Calculated properties

Calculations on InGa2P3 (space group I-4m2) with PBE+D3(BJ) yield a volume of 22.1 A^3/atom. With DFT (PBEsol), we obtain for 3R-CuAlO2 a GH of 82.16 GPa, an E_VRH of 214.3 GPa, a C11 of 301.2 GPa, a C12 of 77.15 GPa and a C13 of 94.45 GPa. With WC, we obtain for TiRh2In (space group Fm-3m) a density of states within about 0.2 eV of the Fermi energy of 0.930 states/eV per atom and an average band velocity magnitude at EF of 2.474 10⁵ m/s. Calculations on Na (space group Im-3m) (at 8 GPa) with DFT-LDA yield a density of states within about 0.2 eV of the Fermi energy of 0.346 states/eV per atom, an average band velocity magnitude at EF of 11.93 10⁵ m/s, a GH of 6.30 GPa, an E_VRH of 17.82 GPa, a C11 of 37.38 GPa and a C12 of 33.77 GPa. Experiment gives Na (Im-3m) at ambient pressure a shear modulus of 2.53 GPa. Experiment gives Na (bcc, Im-3m) at ambient pressure a Young's modulus of 6.8 GPa (298 K). Experiment gives Na (cubic, Im-3m) at ambient pressure a C11 of 7.3 GPa (single crystal, 298 K, adiabatic) and a C12 of 6.3 GPa (single crystal, 298 K, adiabatic). With DFT (PBEsol), we obtain for InGaAl2N4 (space group I-4) (remark: doubtful) a lattice thermal conductivity κL along c at room temperature of 55.38 W/(m·K). With DFT-LDA, we obtain for YGa2 (space group P6/mmm) (biaxial ε∥ = -0.75%, (11-20) plane) an average band velocity magnitude at EF of 6.395 10⁵ m/s. With DFT-LDA, we obtain for CuIr (space group P4/mmm) a Debye temperature ΘD from the average sound velocity of 324.3 K. With DFT-LDA, we obtain for rhombohedral ScCuO2 (remark: without LO-TO splitting) a highest Γ-point phonon frequency of 719 cm^-1. Calculations on TaSiC2 (space group P-4m2) with PET-OMAD-S (machine-learned potential) yield a C44 of 75.08 GPa, a Voigt-Reuss-Hill Poisson ratio ν_VRH of 0.329, a polycrystalline longitudinal sound velocity of 6.302 km s⁻¹, a vt (polycrystal) of 3.181 km s⁻¹ and a Debye temperature ΘD from the average sound velocity of 461.5 K. With PET-OMat-S+D3(BJ) (machine-learned potential), we obtain for ordered Ga0.5Al0.5Sb (space group P-4m2) (biaxial ε∥ = +0.75%, (001) plane) a volume of 29.2 A^3/atom. With r2SCAN meta-GGA, we obtain for ZrWAlC (space group P-6m2) a room-temperature resistivity of 82.6 uOhm cm. Calculations on B3 AlAs (pressurized to 2 GPa) with HSE06 hybrid DFT yield a calculated band gap of 2.08 eV. As measured, AlAs (zinc blende, F-43m) at ambient pressure has a band gap of 2.1 eV (photoresponse of surface barrier contact). Calculations on Al2BSb3 (space group I-4m2) with RPBE yield a volume of 26.7 A^3/atom. Calculations on double perovskite Ba2MgWO6 (pressurized to 10 GPa) with BLYP yield a calculated band gap of 2.79 eV. Calculations on ordered Ga0.5Al0.5P0.5Sb0.5 (space group Pmm2) (-2.4% [010] uniaxial strain) with DFT (PBEsol) yield a vt (polycrystal) of 2.938 km s⁻¹ and a Debye temperature ΘD from the average sound velocity of 337.8 K. Calculations on TiSi2C3 (space group I-4m2) with GLLB-SC (remark: doubtful) yield a conduction-band effective mass of 1.90 mₑ. With PBE+D3(BJ), we obtain for GeC (space group R-3m) (biaxial ε∥ = -1.2%, (0001) plane) a volume of 12.3 A^3/atom. With DFT (PBEsol), we obtain for Ir3Pt (space group Pm-3m) a calculated band gap of 0.00 eV. With DFT (PBEsol), we obtain for zinc-blende CdS (space group F-43m) a Voigt-Reuss-Hill Poisson ratio ν_VRH of 0.370, a polycrystalline longitudinal sound velocity of 4.185 km s⁻¹, a vt (polycrystal) of 1.903 km s⁻¹ and a Debye temperature ΘD from the average sound velocity of 219.0 K. In the lab, CdS (P63mc) shows a longitudinal speed of sound of 4.25 km/s (single crystal, low temperature, resonant Brillouin scattering) and a Debye temperature of 219 K. In the lab, CdS (hexagonal, P63mc) shows a Poisson's ratio of 0.38 (polycrystal, 293 K). In the lab, CdS (hexagonal, class 6mm, P63mc) shows a transverse speed of sound of 1800 m/s (piezoelectrically stiffened shear mode v4D). Calculations on Al2Sn (space group Fm-3m) (on the lattice of Mg2Sn) with r2SCAN meta-GGA yield an average nearest-neighbour interatomic distance of 2.928 angstrom and an average Al-site bond length (4 nearest neighbors) of 2.928 angstrom. With PET-OMAD-S (machine-learned potential), we obtain for B2 YAu (space group Pm-3m) a polycrystalline longitudinal sound velocity of 3.563 km s⁻¹, a vt (polycrystal) of 1.799 km s⁻¹ and a Debye temperature ΘD from the average sound velocity of 213.3 K. Calculations on ordered Sc0.5Ga0.5N (space group P3m1) (biaxial ε∥ = -3%, (0001) plane) with DFT (PBEsol) yield a vt (polycrystal) of 3.373 km s⁻¹ and a Debye temperature ΘD from the average sound velocity of 488.8 K. With GW (G0W0@PBE), we obtain for BaHgO2 (space group R-3m) (-1.5% biaxial strain in (0001), no Poisson relaxation) a calculated band gap of 4.17 eV. Calculations on WIr2Ag (space group P4/mmm) with DFT (PBEsol) yield a volume of 15.1 A^3/atom.